Calculations on ordered AlP₀.₂₅Sb₀.₇₅ in Pmm2 with DFT (PBEsol) yield a volume of 26.8 Å³/atom. With EAM (force field), we obtain for Zr3Co8Al in R3m a volume of 13.7 Å³/atom. With PET-OMat-S (machine-learned potential), we obtain for In₂GaSbAs₂ in Imm2 a volume of 29.7 Å³/atom. With DFT (PBE), we obtain for ordered CsCl₀.₅Br₀.₅ in R3̄m a volume of 48.2 Å³/atom. With rev-vdW-DF2, we obtain for PtSnWTe6 in P3m1 a volume of 27.5 Å³/atom. With PBE+D3(BJ), we obtain for ordered WS₁.₂₅Se₀.₇₅ in Cm (-0.5% uniaxial deformation along [001]) a volume of 18.3 Å³/atom. Calculations on ordered Sn₀.₄Si₀.₆ in Cm (+2% biaxial strain parallel to (001)) with DFT (LDA) yield a volume of 25.7 Å³/atom. Calculations on ordered Ta₀.₄Nb₀.₆N in C2/m (P = 8 GPa) with PET-OMat-S (machine-learned potential) yield a volume of 10.7 Å³/atom. Calculations on ordered Sn₀.₅Ge₀.₅O in P4/nmm (-0.8% biaxial strain parallel to (001)) with DFT (LDA) yield a volume of 14.5 Å³/atom. Calculations on GaB₂N₂As in P3m1 (P = 10 GPa) with DFT (PBEsol) yield a volume of 9.9 Å³/atom. With DFT (PBE), we obtain for Hf2ZrTiN4 in Pmm2 (+1% biaxial strain in the (001) plane) a volume of 11.5 Å³/atom. With DFT (PBEsol), we obtain for orthorhombic CuSe (-1.6% biaxial strain parallel to (001)) a volume of 18.5 Å³/atom. When unstrained CuSe (P63/mmc) is measured, the volume is 19.31 Å³/atom (diffraction). Calculations on barium zirconium tin oxide (Ba₂ZrSnO₆) in Fm3̄m (+1.5% uniaxial deformation along [111]) with DFT (PBE) yield a volume of 15.0 Å³/atom. Calculations on ordered CuFeP₀.₅As₀.₅ in P4mm with PET-OMat-S (machine-learned potential) yield a volume of 12.5 Å³/atom. With DFT (PBEsol), we obtain for thortveitite-type Sc₂Si₂O₇ (-3% biaxial strain parallel to (001)) a volume of 11.2 Å³/atom. Experiment gives unstrained Sc2Si2O7 (C2/m) a volume of 11.47 Å³/atom (diffraction). Calculations on titanium molybdenum vanadium telluride (TiMo₂VTe₈) in Pm with PBE+D3(BJ) yield a volume of 24.0 Å³/atom. Calculations on lanthanum potassium oxide (LaKO₂) in P6₃/mmc with DFT (PBEsol) yield a volume of 21.7 Å³/atom. Experiment gives LaKO2 (R-3m) a volume of 18.49 Å³/atom (diffraction). Calculations on gamma''-FeN (+1.5% biaxial strain parallel to (001)) with PET-OMat-S (machine-learned potential) yield a volume of 9.5 Å³/atom. Experimentally, unstrained FeN (F-43m) has a volume of 9.99 Å³/atom (diffraction). Calculations on Ti₂MnIr intermetallic in P4/mmm with SevenNet-l3i5 (machine-learned potential) yield a volume of 14.5 Å³/atom. With non-SCC DFTB (tight binding), we obtain for alpha-cristobalite SiO2 in P43212 a volume of 13.5 Å³/atom. Experiment gives it a volume of 14.40 Å³/atom (338 K, diffraction). With MACE-MPA-0 (machine-learned potential), we obtain for CaCNSb in R3m a volume of 21.9 Å³/atom. With DFT (PBEsol), we obtain for FeB in Pnma (-3% uniaxial strain along [100]) a volume of 7.7 Å³/atom. When unstrained FeB (Pnma) is measured, the volume is 8.23 Å³/atom (300 K, diffraction). With PET-OMAD-S (machine-learned potential), we obtain for In₇As₆Sb in R3m a volume of 29.1 Å³/atom. Calculations on Sn₃Se₂Te in Immm with PET-OMAD-S (machine-learned potential) yield a volume of 27.9 Å³/atom.